First-principles data

Q: What does B3LYP give for Sc substituting for Zr in ZrSiC2 (P63mc) (under +1% of biaxial strain in the (0001) plane (on the ordered crystal's own axes), 12.5% Sc) (remark: doubtful)?
A: The total magnetic moment per cell is 1 Bohr magnetons.

Task: estimate the HSE06@PBE result for a sheet of CdCl2 (R-3m) (2 layers).
Answer: calculated band gap E_g 5.06 eV
As measured, bulk CdCl2 (R-3m) has a band gap of 6.4 eV (single crystal, near-normal-incidence reflectance).

Task: estimate the MACE-MPA-0 (machine-learned potential) result for Hf2TiCN2 (010) (Imm2, no. 44) (9.0 Å film).
Answer: surface energy σ 1.56 J/m2

Q: What does AM05 give for a slab cut parallel to the (111) plane of Au (about 12 Å thick)?
A: The DOS near E_F (about ±0.2 eV) is 0.301 states/eV per atom.

Q: What does LDA give for a two-dimensional (2D) nanosheet of SnSb2Te4 (R-3m, no. 166) (1 layer)?
A: The ionisation energy is 5.18 eV.

Q: What does PBEsol give for the (110) surface of GaVS4 (Cmcm) (5.6 Å film)?
A: The ionisation energy is 4.69 eV.

Q: What does rSCAN give for Na2H (P-3m1)?
A: The DOS near E_F (about ±0.4 eV) is 0.176 states/eV per atom.

Task: estimate the PBEsol result for In2Al2BAs5 (P1).
Answer: unit-cell edge length a 3.966 Å, lattice constant b 5.695 Å and unit-cell parameter c 10.61 Å

Task: estimate the PBEsol result for a neutral Ce vacancy in CeAs (Fm-3m) (32-atom cell, As-rich).
Answer: ΔE_f 1.90 eV

Task: estimate the PBE+U result for KRbCrF6 (F-43m, no. 216) (remark: doubtful: it includes the strain energy of another functional's geometry).
Answer: excess enthalpy over a mechanical mixture of Fm-3m Rb2CrF6 and Fm-3m K2CrF6 3.222 meV atom⁻¹

Task: estimate the PBE result for Cs3RbCl2Br2 (I4/mmm, no. 139).
Answer: calculated density 3.246 g/cm³, average nearest-neighbor distance ⟨d_NN⟩ 3.529 Å, unit-cell edge length a 7.138 Å, unit-cell parameter c 14.36 Å, average nearest-neighbor distance around Cs (CN = 6) 3.591 Å and average nearest-neighbor distance around Rb (CN = 6) 3.533 Å

Task: estimate the PW91 result for P substituting for Se in Na4Au2CSe (Amm2) (1 in 4) (remark: doubtful).
Answer: DOS near E_F (about ±0.4 eV) 0.152 states/eV per atom

Q: What does LDA give for a two-dimensional (2D) nanosheet of PbBr2 (P3m1, no. 156) (4 layers) (remark: doubtful)?
A: The ionisation energy is 6.93 eV.

Task: estimate the revPBE result for PtCoOSe (R3m, no. 160).
Answer: calculated band gap E_g 0.00 eV

Q: What does PBE give for C49 TiSi2 (001) (Cmcm, no. 63) (7.1 Å film)?
A: The WF is 4.25 eV.
As measured, TiSi2 (Fddd) has a work function of 3.95 eV.

Q: What does HSE06 give for a phosphorus-for-selenium substitution (PSe) in B2CSe (R3m, no. 160) (1 in 7) (remark: doubtful)?
A: The total magnetic moment per cell is 0.000 Bohr magnetons and the largest local magnetic moment (spin contribution) is 0.000 Bohr magnetons.

Task: estimate the PBEsol result for As substituting for P (3-fold site) in Au2P3 (C2/m) (5.56% As).
Answer: calculated E_gap (HOMO-LUMO) 0.000 eV

Task: estimate the PBEsol result for a two-dimensional (2D) nanosheet of WMoS4.
Answer: CBM depth below vacuum 4.05 eV

Task: estimate the revTPSS result for L10 NiPd (P4/mmm, no. 123).
Answer: net magnetic moment μ 0.56 μ_B/atom

Q: What does LDA give for Pd (111) (8.9 Å film)?
A: The DOS near E_F (about ±0.2 eV) is 2.197 states/eV per atom.

Q: What does PBEsol give for the (001) surface of Li2Pt3B (P4332) (5.1 Å film)?
A: The WF is 4.44 eV.

Task: estimate the LDA result for HfSnTe2S2 (P2/m, no. 10) (remark: doubtful: it includes the strain energy of another functional's geometry).
Answer: enthalpy of formation -0.74 eV per atom

Task: estimate the r2SCAN result for Ag2GaSn (11-20) (P-6m2, no. 187) (9.7 Å film) (remark: doubtful).
Answer: DOS near E_F (about ±0.2 eV) 0.340 states/eV per atom

Task: estimate the PBEsol result for wurtzite BP (11-20) (14.4 Å film).
Answer: ionisation energy 5.23 eV

Q: What does PBE give for a neutral Hg vacancy in cubic CsHgCl3 (Pm-3m) (40-atom cell, from the pure elements) (remark: doubtful: it includes the strain energy of another functional's geometry)?
A: The ΔE_f is 1.66 eV.

Task: estimate the PBEsol result for a neutral tellurium-site vacancy (VTe) (site 4 of 6) in a sheet of ScBiSb2Te6 (20-atom cell) (remark: doubtful).
Answer: CBM depth below vacuum 4.58 eV

Q: What does r2SCAN give for a silver-for-cadmium substitution (AgCd) in defect chalcopyrite CdAl2Se4 (I-4, no. 82) (1 in 5)?
A: The unit-cell edge length a is 5.847 Å, the unit-cell parameter c is 10.64 Å, the average distance from the dopant site to its 4 nearest neighbors is 2.612 Å and the relative variation of the volume per atom is -0.284 %.

Q: What does revPBE give for AlHfN2F (11-20) (P-6m2, no. 187) (11.6 Å film)?
A: The CBM depth below vacuum is 3.27 eV.

Task: estimate the PBE+D3 result for GeSiO4 (Pmmm).
Answer: calculated largest spacing between adjacent energy levels near the Fermi level 2.857 eV and calculated E_gap (HOMO-LUMO) 2.857 eV

Task: estimate the LDA result for AgInTe2 chalcopyrite.
Answer: V/N 32.0 A^3/atom
As measured, it has a volume of 33.02 Å³/atom (diffraction).

Task: estimate the r2SCAN result for Ti2HfCN2 (110) (I4/mmm, no. 139) (8.8 Å film) (remark: doubtful: it includes the strain energy of another functional's geometry).
Answer: surface energy σ 1.36 J/m2

Task: estimate the PBEsol result for ZrGeO4 (F222, no. 22).
Answer: max. Γ phonon freq. (computed cell) 823.2 cm⁻¹